Q: What does PBEsol+D3(BJ) give for In4As3Sb (P3m1)?
A: The theoretical band gap is 0.00 eV.

Q: What does WC give for Be2PN3 (Cmc21)?
A: The theoretical band gap is 5.14 eV.

Q: What does DSH give for tetragonal Sr4SSe3 (P4/mmm)?
A: The theoretical band gap is 3.92 eV.

Task: estimate the hybrid DFT (HSE06) result for orthorhombic Mg2GeZnO4 (Pmm2) (on the lattice of Mg2SnZnO4).
Answer: theoretical band gap 2.27 eV

Task: estimate the PBEsol+U+SOC result for spinel Zn2SnO4 (Fd-3m).
Answer: theoretical band gap 0.76 eV

Q: What does hybrid DFT (HSE06) give for tetragonal MnZnCo2Se4 (P-42m) (remark: doubtful)?
A: The theoretical band gap is 1.38 eV.

Task: estimate the DD-PBE0 result for TaIrGe (F-43m) (+2.4% biaxial strain in the (110) plane).
Answer: theoretical band gap 1.13 eV
In the lab, unstrained TaIrGe (cubic half-Heusler (LiAlSi-type), F-43m) shows a band gap of 1.64 eV (ceramic, 300 K, UV-vis diffuse reflectance).

Task: estimate the OFR2 result for tetragonal NiAgIn4 (P4/mmm).
Answer: theoretical band gap 0.00 eV

Task: estimate the DFT (PBEsol) result for InVO4 (I41/a).
Answer: theoretical band gap 1.63 eV

Q: What does HISS give for monoclinic CsKCd2AsP (C2/m)?
A: The theoretical band gap is 1.04 eV.

Q: What does DFT (LDA) give for trigonal Se (P3121) (+1% uniaxial strain along [0001]) (remark: doubtful: it relaxed to a cell whose proportions differ from the given one's by over 8%)?
A: The theoretical band gap is 0.10 eV.
Experiment gives unstrained Se (P3121) a band gap of 1.8 eV (298 K).

Task: estimate the revM06 result for orthorhombic BaSr3SbBr5 (Imm2).
Answer: theoretical band gap 3.18 eV

Q: What does DD-PBE0 give for SiS2-type BeCl2?
A: The theoretical band gap is 9.60 eV.

Task: estimate the hybrid DFT (HSE06) result for OsRuFe2P8 (C2/m) (+1% uniaxial strain along [001]).
Answer: theoretical band gap 1.29 eV

Q: What does DSH give for scheelite-type ZrGeO4 (-0.75% biaxial strain in the (001) plane)?
A: The theoretical band gap is 7.13 eV.

Q: What does DFT (LDA) give for B-type Y2O3 (+1.5% uniaxial strain along [100])?
A: The theoretical band gap is 3.91 eV.
In the lab, unstrained Y2O3 (bixbyite, Ia-3) shows a band gap of 5.5 eV.